Simulation summary

* Be3 Hg1 O4 (I4̄2m): MACE-MPA-0 (machine-learned potential) VRH shear modulus G 68.50 GPa, VRH Young's modulus 178.7 GPa, c11 221.0 GPa, c12 123.0 GPa, c13 119.9 GPa, c33 205.1 GPa
* Si1 Te1 Zr1 (P4/nmm): MACE-MPA-0 (machine-learned potential) VRH shear modulus G 18.85 GPa, VRH Young's modulus 48.77 GPa, c11 141.9 GPa, c12 37.77 GPa, c13 12.22 GPa, c33 34.61 GPa
* Al3 As1 P2 (P3m1): PBEsol VRH shear modulus G 43.63 GPa, VRH Young's modulus 111.1 GPa, c11 148.7 GPa, c12 52.96 GPa, c13 43.65 GPa
* Ni1 O1 (R3̄m): PBE+U VRH shear modulus G 108.2 GPa, VRH Young's modulus 274.7 GPa, c11 339.6 GPa, c12 128.3 GPa, c13 133.1 GPa, c33 324.4 GPa; vs experiment: shear modulus = 90.5 GPa (trigonal, single crystal, 296 K, Hill average from single-crystal constants, ultrasonic pulse), Young's modulus = 231.9 GPa (single crystal, 298 K, Voigt-Reuss-Hill average of measured pseudocubic elastic constants)
* Pd5CaSe (P4/mmm): MACE-MPA-0 (machine-learned potential) VRH shear modulus G 32.35 GPa, VRH Young's modulus 87.18 GPa, c11 124.8 GPa, c12 81.96 GPa, c13 76.14 GPa, c33 138.2 GPa
* Cd6 S4 Se1 Te1 (P3m1): Stillinger-Weber (force field) VRH shear modulus G 33.97 GPa, VRH Young's modulus 84.96 GPa, c11 103.5 GPa, c12 35.17 GPa, c13 31.21 GPa, c33 108.8 GPa
* C3 Ge1 Sn4 (P4̄3m): LDA VRH shear modulus G 71.62 GPa, VRH Young's modulus 176.5 GPa, c11 178.5 GPa, c12 75.44 GPa, c44 89.29 GPa
* Al1 Nb6 Pt1 (Pm3̄): PET-OMat-S (machine-learned potential) VRH shear modulus G 60.67 GPa, VRH Young's modulus 161.7 GPa, c11 273.6 GPa, c12 104.7 GPa, c44 48.52 GPa
* Ge1 Pd6 Si2 (P6̄): SevenNet-0 (machine-learned potential) VRH shear modulus G 25.14 GPa, VRH Young's modulus 71.56 GPa, c11 196.3 GPa, c12 147.5 GPa, c13 140.8 GPa, c33 161.7 GPa
* Ca1 Cd2 Hf1 Sn4 (P4/mmm): PET-OMAD-S (machine-learned potential) VRH shear modulus G 23.10 GPa, VRH Young's modulus 61.58 GPa, c11 77.95 GPa, c12 56.94 GPa, c13 45.15 GPa, c33 102.6 GPa
* ordered Mg₀.₈₇₅Zn₀.₁₂₅Se (Cmmm): r2SCAN VRH shear modulus G 44.63 GPa, VRH Young's modulus 109.8 GPa, ν_VRH 0.230, longitudinal wave speed c_L in a polycrystal 5.356 km s⁻¹, speed of sound (shear waves, polycrystal) 3.172 km s⁻¹
* C1 Ge3 Si4 (P4̄3m): LDA VRH shear modulus G 67.08 GPa, VRH Young's modulus 165.7 GPa, c11 170.3 GPa, c12 71.25 GPa, c44 82.16 GPa
* Ge1 O6 Pb1 Ti2 (P4/mmm): MACE-MPA-0 (machine-learned potential) VRH shear modulus G 75.14 GPa, VRH Young's modulus 195.9 GPa, c11 274.4 GPa, c12 115.6 GPa, c13 111.3 GPa, c33 269.8 GPa
* ordered Si₀.₅Sn₀.₅ (P6₃mc): PBE VRH shear modulus G 37.02 GPa, VRH Young's modulus 90.91 GPa, c11 110.6 GPa, c12 32.82 GPa, c13 21.99 GPa, c33 126.0 GPa
* RuCoPdSi6 (I4mm): MACE-MPA-0 (machine-learned potential) VRH shear modulus G 31.54 GPa, VRH Young's modulus 88.76 GPa, c11 186.9 GPa, c12 128.3 GPa, c13 154.6 GPa, c33 205.2 GPa
* Ge1 O8 Si2 Sn1 (Cmm2): MACE-MPA-0 (machine-learned potential) VRH shear modulus G 144.2 GPa, VRH Young's modulus 357.6 GPa, ν_VRH 0.240, longitudinal wave speed c_L in a polycrystal 8.788 km s⁻¹, speed of sound (shear waves, polycrystal) 5.140 km s⁻¹, Debye temperature Θ_D from the average sound velocity 800.6 K